## Mg4Te7O (R3, #146)
PET-OMAD-S (machine-learned potential) results
volume: 26.0 Å³ per atom

## HfMoZrCN2 (Cmcm, #63), under 4 GPa
DFT-r2SCAN results
volume: 11.4 Å³ per atom

## 15R-SiC (R3m), +1.6% biaxial strain in the (11-20) plane
Tersoff (force field) results
volume: 10.4 Å³ per atom
expt.: unstrained SiC (P3m1): volume = 10.34 Å³/atom (diffraction)

## YSi2NbO8 (I-4m2)
DFT-PBEsol results
volume: 11.0 Å³ per atom

## KCa2InI6 (R3)
DFT (LDA) results
volume: 39.7 Å³ per atom

## RuPd2NiGe2 (P-4m2), +0.5% uniaxial strain along [001]
SOGGA results
volume: 14.0 Å³ per atom

## HfSnS4 (P-3m1)
PET-OMAD-S+D3(BJ) (machine-learned potential) results
volume: 20.7 Å³ per atom

## MgFePt2 (P4/mmm, #123), biaxially strained by +0.5% in the (001) plane
rVV10 results
volume: 15.3 Å³ per atom

## ZrSnO4 (P2_1/c, #14)
DFT-r2SCAN results
remark: doubtful: two programs disagree under PBEsol
volume: 12.5 Å³ per atom

## beta-Bi2O3
PET-MAD-S 1.6+D3(BJ) (machine-learned potential) results
volume: 16.9 Å³ per atom
expt.: volume = 16.91 Å³/atom (diffraction)

## Y2PtP (Amm2)
vdW-DF2 results
volume: 23.5 Å³ per atom

## LaAgO (P4/nmm)
SevenNet-l3i5 (machine-learned potential) results
volume: 22.6 Å³ per atom

## Al5P2As2Sb (R3m, #160), under 6 GPa
DFT-r2SCAN results
volume: 21.6 Å³ per atom

## Ba6Sr2MgCa3 (Imm2, #44)
PET-MAD-S 1.6 (machine-learned potential) results
volume: 52.5 Å³ per atom

## Sc2SiSe (R-3m, #166)
optB88-vdW results
volume: 20.6 Å³ per atom

## cristobalite-type AlPO4 (I-4, #82), uniaxial strain ∥ [100]: +0.75%
DFT (LDA) results
volume: 13.8 Å³ per atom
expt.: unstrained AlPO4 (P3121): volume = 12.86 Å³/atom (diffraction)

## BaB2PbO6 (R-3, #148), biaxially strained by +1% in the (10-10) plane
MACE-MPA-0 (machine-learned potential) results
volume: 14.4 Å³ per atom

## KAsS2 (P-3m1, #164)
DFT-PBEsol results
volume: 22.6 Å³ per atom

## Te (P3_221, #154)
r²SCAN+D3(BJ) results
volume: 37.4 Å³ per atom

## KIrS2 (P-3m1)
mBEEF results
volume: 20.3 Å³ per atom

## Be2Al2Si2P5N (P1), -1.2% uniaxial strain along [100]
DFT-PBEsol results
volume: 15.7 Å³ per atom

## YSeF (P-6m2, #187)
PET-MAD-S 1.6+D3(BJ) (machine-learned potential) results
volume: 18.1 Å³ per atom
expt.: YSeF (Pnma): volume = 21.28 Å³/atom (diffraction)

## Ag, uniaxial strain ∥ [110]: +1%
PET-MAD-S 1.6 (machine-learned potential) results
volume: 17.5 Å³ per atom
expt.: unstrained Ag (Fm-3m): volume = 17.06 Å³/atom (diffraction)

## Lu (P6_3/mmc, #194), biaxially strained by +2% in the (11-20) plane
DFT-r2SCAN results
volume: 29.8 Å³ per atom
expt.: unstrained Lu (P63/mmc): volume = 29.50 Å³/atom (diffraction)

## Ge-III, biaxially strained by +1.5% in the (001) plane
LAK results
volume: 23.1 Å³ per atom
expt.: unstrained Ge (P43212): volume = 20.45 Å³/atom (diffraction)

## Mg2Cd2STe3 (Cm, #8), under 1 GPa
TM results
volume: 30.2 Å³ per atom

## TiHfWC3 (Imm2)
DFT-HSE06 results
volume: 10.8 Å³ per atom

## Mg3CuNi2In3 (P-62m, #189)
r²SCAN+rVV10 results
volume: 16.8 Å³ per atom

## W2MoPd (P4/mmm, #123)
DFT-HSE06 results
volume: 15.4 Å³ per atom

## LiSrZnF6 (P312), +1.5% biaxial strain in the (0001) plane
WC results
volume: 13.6 Å³ per atom

## MgSc2O4 (Cmce)
DFT-PBEsol results
volume: 11.4 Å³ per atom

## Ta3Pd (Pm-3n, #223)
DFT-r2SCAN results
volume: 17.2 Å³ per atom